First-principles data

[GGA-PBE] 4H-SiC (P63mc), +0.75% biaxial strain in the (0001) plane (remark: without LO-TO splitting): top zone-centre optical mode = 887 cm^-1 [experimental value: unstrained SiC (3-layer polytype, F-43m): highest zone-centre phonon 795 cm⁻¹ (Raman)]
[PET-OMat-S (machine-learned potential)] hexagonal BiCuRb4Br3 (P-6m2) (remark: without LO-TO splitting): top zone-centre optical mode = 327 cm^-1
[GGA-PBEsol] hexagonal V2SiN2S2 (P-6m2) (remark: without LO-TO splitting): top zone-centre optical mode = 932 cm^-1
[GFN1-xTB (tight binding)] InGa2As3 (P3m1), -0.8% biaxial strain in the (10-10) plane (remark: without LO-TO splitting): top zone-centre optical mode = 251 cm^-1
[LDA] B2 RhY (Pm-3m), -2.25% uniaxial strain along [001] (remark: without LO-TO splitting): top zone-centre optical mode = 152 cm^-1
[WC] cubic Rh3LaB (Pm-3m), +2.25% uniaxial strain along [001] (remark: without LO-TO splitting): top zone-centre optical mode = 509 cm^-1
[PET-OMat-S (machine-learned potential)] rock-salt manganese telluride (Fm-3m) (remark: not the ground state; without LO-TO splitting): top zone-centre optical mode = 134 cm^-1 [experimental value: MnTe (F-43m): highest zone-centre phonon 190 cm⁻¹ (film, 17 K, Raman scattering)]
[PET-OMat-S (machine-learned potential)] CoNiSnSi (P4mm) (remark: without LO-TO splitting): top zone-centre optical mode = 325 cm^-1
[BLYP] fluorite-type CuAl2 (Fm-3m) (remark: without LO-TO splitting): top zone-centre optical mode = 251 cm^-1
[SevenNet-l3i5 (machine-learned potential)] orthorhombic NiFe2MnB2 (Cmm2) (remark: without LO-TO splitting): top zone-centre optical mode = 558 cm^-1
[GGA-PBE] trigonal AlNbN2 (P-3m1), +1.2% biaxial strain in the (0001) plane (remark: without LO-TO splitting): top zone-centre optical mode = 670 cm^-1
[RPBE] B2 ZnY (remark: without LO-TO splitting): top zone-centre optical mode = 135 cm^-1